Simulation summary

r²SCAN gives RbPF6 [R-3] a heat of formation of -3.0 eV per atom. r²SCAN gives ordered Ba₀.₅Sr₀.₅SiO₃ [P2₁, No. 4] a heat of formation of -3.2 eV per atom. In experiments on Na4P2O7 (P212121), the volume is 13.09 Å³/atom (diffraction). r²SCAN gives Na₄P₂O₇ [Cm, No. 8] a cell volume per atom of 13 Å3/atom. HSE predicts that CaBe2AsP [P3m1] has a computed min. direct gap of 2.08 eV. r²SCAN gives RuCoP [Pnma, No. 62] a density of 8.39 g/cm³, an energy relative to competing phases of 141 meV per atom, a cohesive energy (E_coh) of 5.15 eV per atom and a total DOS at the Fermi energy of 0.35 per eV per atom. r²SCANh gives LuSBr [Pnma, No. 62] a computed energy gap of 3.6 eV. r²SCAN gives Be₃V₂Ge [P6₃/mmc, No. 194] a heat of formation of -0.3 eV per atom. Experimentally, WSb2O6 (P-1) has a volume of 14.04 Å³/atom (295 K, diffraction). r²SCANh gives WSb₂O₆ [P1̄, No. 2] a cell volume per atom of 14 Å3/atom.